[r2SCAN+D3(BJ)] Ba2SrZn3O6 (barium strontium zinc oxide) (C2, #5): heat of formation = -2.3 eV atom⁻¹
[r2SCAN+rVV10] CrB-type HfAl (Cmcm): heat of formation = -0.5 eV atom⁻¹; vs measured: formation enthalpy -79.79 kJ/mol (direct synthesis calorimetry)
[r²SCAN] CrAuSe4 (chromium gold selenide) (P2/m, #10): heat of formation = -0.4 eV atom⁻¹
[MACE-MPA-0 (machine-learned potential)] InB3P4 (P-4m2): heat of formation = -0.2 eV atom⁻¹
[r2SCAN+D3(BJ)-ATM+SOC] La3Au3Bi2SbH3 (R3): heat of formation = -0.8 eV atom⁻¹
[PBEsol] YSc2Al2N5 (yttrium scandium aluminum nitride) (I4/mmm, #139): heat of formation = -1.5 eV atom⁻¹
[LDA] Sc-Zn-Al compound Sc2ZnAl3 (P63/mmc, #194): heat of formation = -0.5 eV atom⁻¹
[SevenNet-0 (machine-learned potential)] MoPdNi2Ge2 (P4mm): heat of formation = -0.3 eV atom⁻¹
[r²SCAN] Cs2V2TeSSe4 (P1): heat of formation = -1.0 eV atom⁻¹
[HSE06] Ge2Sn5C (Pmm2, #25): heat of formation = 0.5 eV atom⁻¹
[rev-vdW-DF2] SbP3O4F4 (P1, #1) (remark: doubtful: it includes the strain energy of another functional's geometry): heat of formation = -2.0 eV atom⁻¹
[rSCAN] CaAu4Sb2 (R-3m) (remark: doubtful: it includes the strain energy of another functional's geometry): heat of formation = -0.3 eV atom⁻¹
[LAK] Ta-Al compound TaAl2 (Cmcm, #63): heat of formation = -0.3 eV atom⁻¹
[r²SCAN] GaAl2P3 (gallium aluminum phosphide) (P31m, #157): heat of formation = -0.7 eV atom⁻¹
[r²SCAN] Mg4SSe2Te (P-4m2): heat of formation = -1.4 eV atom⁻¹
[LDA] Ni-Co-Sn compound NiCo2Sn2 (P-6m2, #187) (remark: not the ground state; doubtful: it includes the strain energy of another functional's geometry): heat of formation = -0.1 eV atom⁻¹
[SevenNet-0 (machine-learned potential)] Lu-In compound Lu2In (P63/mmc, #194): heat of formation = -0.3 eV atom⁻¹
[optB88-vdW] SrBaO2 (strontium barium oxide) (I41/amd, #141): heat of formation = -3.1 eV atom⁻¹
[r²SCAN] Pt-Cu-Al compound PtCu2Al (P4/mmm, #123): heat of formation = -0.5 eV atom⁻¹
[LDA] CaAl2Se4 (I-42m) (remark: doubtful: it includes the strain energy of another functional's geometry): heat of formation = -1.1 eV atom⁻¹
[RPA@r2SCAN] NaGeP (P3m1, #156): heat of formation = -0.4 eV atom⁻¹
[r²SCAN] TiHf3CN3 (Immm, #71): heat of formation = -1.7 eV atom⁻¹
[optB88-vdW] La4Zn4Ge2InSn (Imm2, #44) (remark: doubtful: it includes the strain energy of another functional's geometry): heat of formation = -0.6 eV atom⁻¹
[r2SCAN+rVV10] Mn2Ga2Ge (manganese gallium germanide) (P-3m1, #164): heat of formation = -0.1 eV atom⁻¹